PBE+U run on RbMnZn3F9 (space group #188) finished: highest spin moment of any atom = 4.680 Bohr magnetons
PBE+U run on Eu2FeGa8 (space group #123) finished: highest spin moment of any atom = 6.660 Bohr magnetons
r2SCAN meta-GGA run on beta-CrPO4 (remark: not the ground state) finished: highest spin moment of any atom = 2.862 Bohr magnetons [experiment: ordered moment = 2.55 μB (for Cr, 5 K, powder neutron diffraction)]
r2SCAN meta-GGA run on Ni2HfTiO6 (space group #146), -1.6% biaxial strain in the (0001) plane finished: highest spin moment of any atom = 1.657 Bohr magnetons
r2SCAN meta-GGA run on Hg4CoO5 (space group #12) finished: highest spin moment of any atom = 2.730 Bohr magnetons
r2SCAN meta-GGA run on Na2CaCrF7 (space group #46) finished: highest spin moment of any atom = 2.870 Bohr magnetons
DFT (PBE) run on Lu2Mn5Zn12 (space group #166) finished: highest spin moment of any atom = 2.950 Bohr magnetons
HSE03 run on rutile-type VF2, +1% biaxial strain in the (001) plane finished: highest spin moment of any atom = 2.732 Bohr magnetons